According to ωB97M-V/SMD//B3LYP-D4, the third transition state in the aqueous cleavage of the Si-Ge bond of SiH2(GeH3)-GeH3 (a cluster model of SiGe) by OH⁻ with N(CH3)4⁺ (3 further explicit waters, etchant at 1 mol/L, its parts already together, associative path; at this point: H transfer) has a central Si atomic charge (IAO) of 0.88 e and a leaving Ge atom charge (IAO) of -0.12 e.

According to r2SCAN+rVV10, the reaction AsHC(CH3)3* → AsH* + H* + CH2C(CH3)2(g) (β-hydride elimination; the group's β H atom goes to a surface Si atom that is two bonds from its site) at the two atoms of one dimer (Si-AsHC(CH3)3 and Si-H) on otherwise clean Si(001)-2×1 (2.36 nm² cell) (remark: a bare dimer is flat rather than buckled in some state) has a product-state bond length of the newly formed H–Si bond of 1.49 angstrom.

According to optB88-vdW//rev-vdW-DF2, the Langmuir–Hinshelwood step MoO₂Cl₂* + H* → MoO₂Cl* + HCl* on the (110) surface of Mo precovered with 10.7 H per nm² (A = 1.12 nm²) (remark: the same calculation in rev-vdW-DF2 missed its lab check on clean surfaces' barriers; only an estimate, as no saddle converged; the clean surface's value is doubtful) has a change in apparent activation energy relative to the clean surface, both measured from the gas phase of 0.78 eV.

At the HSE06 on r2SCAN geometries level, an O atom (neighbours Zn at 1.96 Å (which has 3 O), In at 2.16 Å (6 O), In at 2.16 Å (5 O), In at 2.31 Å (6 O); 3.15 Å from the defect) at an O vacancy (charge +1; the missing O was bonded to 1 In and 3 Zn; nearest metals Zn at 1.5 Å, Zn at 2.1 Å, In at 2.5 Å, Zn at 3.5 Å and Ga at 3.6 Å) in amorphous In-Ga-Zn oxide (In:Ga:Zn = 2:1:2) (remark: a learned potential made the glass; it may ionize in a larger cell; this form is never the stable one in HSE06) shows a N_s↑ − N_s↓ in the atom's PAW sphere of 0.004 electrons and a p-orbital spin population in the atom's PAW sphere of 0.026 electrons.

According to PBE0-D3(BJ), the gas-phase reaction GaMe2(OiPr) + HF → GaMe2F + iPrOH (remark: not checked against measurements) has a 298 K reaction enthalpy of -36.8 kJ/mol and a ΔS(298 K, 1 bar) for the reaction of 32 J/(mol K).

According to transition-state theory on rev-vdW-DF2//r2SCAN+rVV10, the reaction O-Hf(NEtMe)3* + H2O → O-Hf(NEtMe)2(OH)* + HNEtMe (co-reactant's ligand exchange; following O-H* + Hf(NEtMe)4 → O-Hf(NEtMe)3* + HNEtMe; the grafted Hf is bonded to one O and one OH of the surface) on a-Ta₂O₅ surface, OH coverage 4.7 nm⁻² (surface supercell of 1.27 nm²) (remark: r2SCAN+rVV10 missed its lab check on barriers; a barrierless path may exist; a higher saddle may lie on the way; one patch of a glass that a learned potential made) has a log10 of the number of barrier crossings per second per free site from the gas at 1 Torr, 100 °C of 2.2, a log10 of the number of barrier crossings per second per free site from the gas at 1 Torr, 200 °C of 2.0, a log10 of the number of barrier crossings per second per free site from the gas at 1 Torr, 300 °C of 1.9, a log10 of the number of barrier crossings per second per free site from the gas at 1 Torr, 400 °C of 1.9, a common logarithm of the rate constant in s⁻¹ for the adsorbed reactant to cross the barrier at 100 °C of 2.8 and a common logarithm of the rate constant in s⁻¹ for the adsorbed reactant to cross the barrier at 200 °C of 4.8.

At the HSE level, a substitutional germanium impurity at the aluminum site in sapphire (Al₂O₃) (remark: a further charge may be stable; this method missed its lab check) shows a highest stable defect charge state of 1 e and a lowest thermodynamically stable charge state of -3 e.

At the B2GP-PLYP-D3(BJ)//ωB97X-D3(BJ) level, the gas-phase dissociative ionization e⁻ + GaMe(NCO) → Ga(NCO) + CH3⁺ + 2 e⁻ (remark: not checked against measurements) shows a thermodynamic threshold energy at 0 K of 10.67 eV.

According to RPBE, L10 AuCu (P4/mmm) (remark: the lattice has imaginary phonons at 295 K in one or more functionals) has a lattice parameter a of 2.9069 angstrom and a c-axis length of 3.6649 angstrom. Measurements on it find a = 2.8, c = 3.67 Å (X-ray diffraction).

At the r2SCAN+rVV10 level, free-standing hexagonal BN monolayer with one N atom replaced by Cl (remark: the conduction band edge is a weakly bound state; such values missed their lab check) shows a (+2/+1) charge transition level below the CBM of 5.96 eV, a donor ionization energy (+1/0) of 5.47 eV and a (0/-1) charge transition level below the CBM of 0.42 eV.

According to rev-vdW-DF2//r2SCAN+rVV10, the reaction MoO2Br2 → MoO2Br2* (in which the surface's N-H bond parts) on AlN(0001), with NH2 on three in four of the top Al atoms and NH3 on the rest (1.00 nm² cell) (remark: not checked against measurements; the polar slab has an unscreened field) has a reaction energy before product desorption, relative to the separated reactants, with the surface annealed of -0.54 eV.

According to r²SCAN, Te-doped InAs (F-43m, 6.25% of As sites substituted, 1.1×10²¹ cm⁻³) (ordered doping with neutral centers, lattice parameters constrained to undoped r2SCAN+rVV10 values, excluding spin-orbit coupling) (remark: the same calculation in HSE06 missed its lab check) has a calculated change in E_g on adding as many electrons to the undoped host in jellium of -0.015 eV.